Computed values

crystal, space group, system, theory, remark, result, experimental value
Co6 Mo1 Ni3 Ti2, #160, -, SevenNet-l3i5 (machine-learned potential), without LO-TO splitting, maximum zone-center phonon frequency (no LO-TO splitting) 281 cm⁻¹, -
Cr5 Mn3, #229, -, AM05, -, calculated energy gap 0.0 eV, -
Ir1 Ti3, #71, -, DFT (PBEsol), -, polycrystalline P-wave velocity 5.552 km/s; polycrystalline shear wave velocity 2.990 km/s; elastic Debye temperature θD 401.4 K, "Ir1 Ti3 (Pm-3n): Debye temperature 238 K (calorimetric, specific heat)"
ordered In0.5Al3.5NAs3, #25, -, DFT (PBEsol), -, cell length a 3.790 angstrom; unit cell dimension b 7.720 angstrom; unit cell dimension c 10.72 angstrom; ρ 4.135 g/cc; mean nearest-neighbour distance 2.213 angstrom, -
Mo1 Pd5 Te1, #123, -, MACE-MPA-0 (machine-learned potential), -, shear modulus (VRH average) 45.58 GPa; E_Hill 120.7 GPa; elastic stiffness coefficient c11 167.5 GPa; elastic stiffness coefficient c12 101.2 GPa; elastic stiffness coefficient c13 87.13 GPa; elastic stiffness coefficient c33 147.7 GPa, -
monoclinic VTe2, -, +2% isotropic strain within the (010) plane, rev-vdW-DF2, -, DOS near EF (about ±0.2 eV) 0.625 states/eV per atom; strain energy per atom 4.843 meV/atom; avg. in-plane stress (+ = tension) 1.539 GPa, -
CO2, P42/mnm, -, r2SCAN+D3(BJ), doubtful, directionally averaged hole effective mass (harmonic mean) 3.453 m0, -
CoNiV2Sb4, P312, -, r2SCAN meta-GGA, -, magnetic moment per atom 0.7 μ_B/atom, -
C14H18Br2At2N2, #2, -, DFT (PBEsol), doubtful, me* 3.63 m0, -
Cd1 Ge1 S2, #123, lattice fixed to that of MgGeS2, r2SCAN meta-GGA, -, DOS near EF (about ±0.2 eV) 0.054 states/eV per atom; shear modulus (VRH average) 48.44 GPa; E_Hill 125.7 GPa; elastic stiffness coefficient c11 165.8 GPa; elastic stiffness coefficient c12 98.54 GPa; elastic stiffness coefficient c13 44.71 GPa, -
B6 Hf2 V1, #191, -, DFT (PBEsol), -, ΔHf -0.9 eV/atom, -
ordered Hf0.25Zr0.5Ti0.25O2, #21, +1.5% isotropic strain within the (010) plane, evGW@r2SCAN, -, calculated energy gap 5.7 eV, -